Calculated properties

DFT (r2SCAN) predicts that beta-tungsten monoboride (space group Cmcm) (+2.4% uniaxial deformation along [010]) has a lowest Γ-point phonon frequency excluding acoustic modes (imaginary reported as negative) of 144.5 cm^-1. DFT (r2SCAN) gives LiNbO3-type magnesium titanate (-1.5% uniaxial deformation along [0001]) (remark: without LO-TO splitting) a highest phonon wavenumber at q = 0 (without LO–TO splitting) of 796 cm^-1. Measurements on unstrained MgTiO3 (R-3) find a highest zone-centre phonon of 714 cm⁻¹ (powder, 293 K, Raman spectroscopy). DFT (PBEsol) gives tetragonal PdNiAuSn (space group I-4m2) an elastic constant C13 of 166.6 GPa, an elastic constant C33 of 175.2 GPa, an elastic constant C44 of 55.08 GPa, a directionally averaged bare plasma frequency of 6.532 eV, an in-plane Drude plasma frequency of 6.133 eV and a free-carrier plasma energy in the c direction of 7.263 eV. PET-OMat-S (machine-learned potential) gives LaBi4AgS8 (space group R3m) a B_0 of 44 GPa.